First-principles data

- monoclinic Cu<sub>2</sub>CdSiS<sub>2</sub>Se<sub>2</sub> [C2]: r2SCAN+D4+SOC mean atomic volume 20.4 Å^3/atom
- tetragonal YMnCuP<sub>2</sub> [I-4m2]: PBEsol+SOC (remark: not the ground state) net magnetic moment μ 0.34 μB/atom
- Hf2V3Co [R-3m]: PBEsol mean atomic volume 15.0 Å^3/atom
- trigonal LaMnSbO<sub>6</sub> [P312], -2% biaxial strain parallel to (0001): PBEsol+SOC maximum spin magnetic moment on a single atom 2.674 μB, largest magnitude of the atomic orbital moment μ<sub>L</sub> 0.021 μB
- orthorhombic Mo<sub>4</sub>CuPt<sub>2</sub>Ni [Amm2]: PBEsol density of states N(E) averaged over approximately E<sub>F</sub> ± 0.2 eV 1.006 states/eV per atom
- HfTiSiGe [P21/m], +2.4% biaxial strain in the (001) plane: PBEsol calculated bandgap 0.00 eV
- trigonal Pb<sub>3</sub>SeTe<sub>2</sub> [P-3m1]: PBEsol mean atomic volume 31.7 Å^3/atom
- monoclinic hexasodium disilicate (Na<sub>6</sub>Si<sub>2</sub>O<sub>7</sub>) [C2/m]: HSE06 average electron effective mass 0.59 m_e
- orthorhombic HgMgSe<sub>2</sub> [Pmmn]: r2SCAN+rVV10 (remark: doubtful) real part of the complex refractive index at 589 nm 3.393, Im(ñ) at 589 nm 1.664
- rhombohedral Y<sub>6</sub>MoO<sub>12</sub> [R-3]: evGW0@r2SCAN calculated minimum direct band gap 4.669 eV
- YNiCu [Pmma], -1% biaxial strain in the (100) plane: HSE06 density of states N(E) averaged over approximately E<sub>F</sub> ± 0.2 eV 0.457 states/eV per atom, strain energy E<sub>s</sub> 1.000 meV/atom, mean in-plane normal stress in the tension-positive convention -0.984 GPa
- tetragonal Fe<sub>5</sub>PtCoNi<sub>3</sub> [P4mm], +0.8% biaxial strain parallel to (001): MGGAC density of states N(E) averaged over approximately E<sub>F</sub> ± 0.2 eV 0.646 states/eV per atom, DOS spin polarization near E<sub>F</sub> -61.32 %, maximum spin magnetic moment on a single atom 3.061 μB
- cubic La<sub>3</sub>RuSn [Pm-3m]: PBEsol E<sub>form</sub> -0.43 eV/atom
- skippenite (Bi<sub>2</sub>Se<sub>2</sub>Te), +1.2% [0001] uniaxial strain: HSE06+D3 average transverse strain -0.154 %
- rhombohedral Sb<sub>2</sub>Sc<sub>2</sub>Se<sub>3</sub>Te<sub>3</sub> [R3m]: rev-vdW-DF2 calculated minimum direct band gap 0.486 eV
- trigonal barium titanium selenide (BaTiSe<sub>3</sub>) [P3m1]: WC calculated minimum direct band gap 0.606 eV; vs observed: BaTiSe3 (P31c): band gap = 0.2 eV (lowest absorption edge in polarised infrared transmission)